Formula  Space group  Case  Theory  Volume [Å³ per atom]  experimental value
AlHf2NbO8  I-4m2  -  AM05  12  -
Sc2STe2  R-3m  -1.6% equibiaxial strain in (0001)  r2SCAN+rVV10  26  -
Ti3Ru2Ga3  P-62m  -  optPBE-vdW  16  -
Mg2CdZnS4  P1  -  r2SCAN  22  -
Ta4MnRu  Pmmn  -  PBEsol  16  -
MoNi4  R-3m  -  EAM (force field)  12  MoNi4 (I4/m): volume = 11.66 Å³/atom (diffraction)
Pt3Nb2S8  P-3m1  -  r2SCAN+D3(BJ)  25  -
NaMgAsO4  I-4  -  r2SCAN  15  -